DFT results

* Li2NiSi [P4/nmm]: r²SCAN average volume per atom 12.1 Å³ per atom
* Na3TaTe4 [P-43m]: r²SCAN average volume per atom 53.9 Å³ per atom
* TlNi2Se3 [P-3m1]: PBE average volume per atom 22.2 Å³ per atom
* KCoF4 [P4/mbm]: r2SCAN+U average volume per atom 14.4 Å³ per atom
* ZrO(CN2) [Imm2]: rev-vdW-DF2 average volume per atom 15.8 Å³ per atom
* BaMn3CuAs3 [Cmmm]: r²SCAN average volume per atom 20.8 Å³ per atom
* RbMn2AsS [I4mm]: HSE06 average volume per atom 25.4 Å³ per atom
* Pb3(AsO4)2 [R-3m]: r²SCAN average volume per atom 14.5 Å³ per atom [experiment: Pb3(AsO4)2 (P21/c): volume = 15.04 Å³/atom (diffraction)]
* KIF6 [Pmn21]: r²SCAN average volume per atom 18.8 Å³ per atom
* LaCmO3 [P3m1]: r²SCAN average volume per atom 15.7 Å³ per atom
* YbAuSb [F-43m]: r²SCAN average volume per atom 25.4 Å³ per atom [experiment: YbAuSb (P63mc): volume = 23.99 Å³/atom (diffraction)]
* tetragonal LiBO2: r2SCAN+D4 average volume per atom 7.1 Å³ per atom [experiment: LiBO2 (P21/c): volume = 9.26 Å³/atom (diffraction)]
* Hf9Re4Al [P63/mmc]: r²SCAN average volume per atom 19.8 Å³ per atom
* Rb4RhO4 [I4/m]: r²SCAN average volume per atom 23.6 Å³ per atom
* Cu4CrTeBr6 [I-4m2]: r2SCAN+U average volume per atom 29.3 Å³ per atom
* orthorhombic CsAgCl2: r2SCAN+rVV10 average volume per atom 29.0 Å³ per atom [experiment: volume = 29.84 Å³/atom (diffraction)]